Crystal	Symmetry	System	expt.	Method	Remark	Result
SbAsSe3	R3m, rhombohedral	-	-	r²SCAN+rVV10	-	shear modulus 21 GPa; Young's modulus 52 GPa
Pb2PoTe	P4/mmm, tetragonal	-	-	r²SCAN+rVV10	-	shear modulus 26 GPa; Young's modulus 66 GPa
Zr2BeB3	P6/mmm, hexagonal	-	-	r²SCAN	-	resistivity at 300 K 11.4 μΩ cm
PbTiO3 (lead titanate)	R3m, rhombohedral	-	-	r²SCANh	-	magnetic moment 0.00 μB/atom
LaAcBeS4	Imma, orthorhombic	-	-	r²SCAN	-	reflectance at 58.4 nm by TDDFT 6.1 %; reflectance at 30.4 nm by TDDFT 0.43 %; depth of absorption at 58.4 nm by TDDFT 12.3 nm; depth of absorption at 30.4 nm by TDDFT 89.1 nm
LiBe6	R-3	spin-orbit: if heavy	-	isotropic Eliashberg theory in r²SCAN	-	superconducting temperature by isotropic Eliashberg theory 0.5 K
SrLaC4	P2/c, monoclinic	-	-	r²SCAN	-	least plasma energy over polarisations 2.99 eV; ratio of the second-greatest to the greatest of the three principal plasma energies 1; share of sunlight that a flat surface absorbs 57 %; transmittance of daylight through a film 10 nm thick 92 %; plasmonic quality −ε1/ε2 at 633 nm 0.10; reflectance at 633 nm 27 %
AuSi2P3	Imm2, orthorhombic	-	-	HSEsol	-	calculated band gap 0.00 eV
B2 LaIn	-	spin-orbit: if heavy	-	r²SCAN	-	logarithmic mean energy of the phonons that couple in r2SCAN, with any correction for spin-orbit coupling 6.1 meV; product of λ and the phonons' mean square energy in r2SCAN, with any correction for spin-orbit coupling 21 meV²
CaAl3	P63/mmc, hexagonal	(10-13) surface	-	r²SCAN	-	surface energy 0.94 J/m2
ZnAlSbTe	R3m	-	-	HSE	-	formation energy -0.44 eV/atom
Ba3SrSc2Ta2O12	Pn-3m	-	-	HSEsol	-	static dielectric constant 45.3
PbP	Pmma, orthorhombic	-	-	G0W0 from r²SCAN	-	lifetime of electrons at 2 eV by G0W0 13.1 fs; inelastic mean free path of electrons at 2 eV by G0W0 9.4 nm; inelastic mean free path of electrons at 5 eV by G0W0 1.6 nm; lifetime of holes at 2 eV by G0W0 9.0 fs; inelastic mean free path of holes at 2 eV by G0W0 5.0 nm
GaAl2Sb3	Cc	(13-3) surface	-	r²SCAN+rVV10	-	surface energy 0.74 J/m2
ordered Cd0.875Zn0.125Te	F-43m, cubic	(210) surface	-	r²SCAN+rVV10	-	surface energy 0.57 J/m2
GaGeSe	P63mc, hexagonal	(0001) surface	-	r²SCAN+D4	-	surface energy 0.11 J/m2
NaCaTmS3	Imm2	-	-	r²SCAN+rVV10	4f levels left out	calculated band gap 2.43 eV
α-VO(SO4)	P4/n	temperature: 300	-	HSE	without scattering by spins	lattice thermal conductivity in its best direction at 300 K by the Boltzmann equation in HSE06 6.45 W/(m K); mean lattice thermal conductivity with one isotope of each element at 300 K by the Boltzmann equation in HSE06 4.78 W/(m K); lattice thermal conductivity along a at 300 K by the Boltzmann equation in HSE06 6.45 W/(m K); lattice thermal conductivity along b at 300 K by the Boltzmann equation in HSE06 6.45 W/(m K); lattice thermal conductivity along c at 300 K by the Boltzmann equation in HSE06 1.39 W/(m K)
RaCeN2	Cm, monoclinic	-	-	r²SCANh	-	formation energy -1.07 eV/atom
Ca2(O2)F2	C2/m, monoclinic	-	-	HSE	-	calculated least direct gap 5.59 eV
RaCd2Sb2	Pnma, orthorhombic	temperature: 600, bands: hse06, carriers: electrons, doping: 19	-	strained cells' stresses (r²SCAN+rVV10)	-	longitudinal modulus, as AMSET was given it 66 GPa
GaAl4N5	R3m	-	-	r²SCAN	-	Debye mean of the sound speeds 6.25 km/s; highest sound speed in any direction 10.88 km/s; lowest sound speed in any direction 4.29 km/s; acoustic impedance of a polycrystal 38.3 MRayl; least lattice thermal conductivity at 300 K by Cahill's model 1.60 W/(m K)
2H delafossite cuprous chromite	-	temperature: 300	CuCrO2 (R-3m): thermal conductivity = 5.5 W/(m K) (polycrystal, 300 K)	Boltzmann equation in r²SCAN+U	without scattering by spins	mean lattice thermal conductivity in r2SCAN+U at 300 K 69.7 W/(m K); lattice thermal conductivity in its worst direction at 300 K by the Boltzmann equation in r2SCAN+U 64.20 W/(m K); ratio of the best direction's lattice thermal conductivity to the worst's at 300 K by the Boltzmann equation in r2SCAN+U 1.26
HfOBr2	Imm2, orthorhombic	-	-	r²SCAN	-	density 5.72 g/cm³; cohesive energy 5.23 eV/atom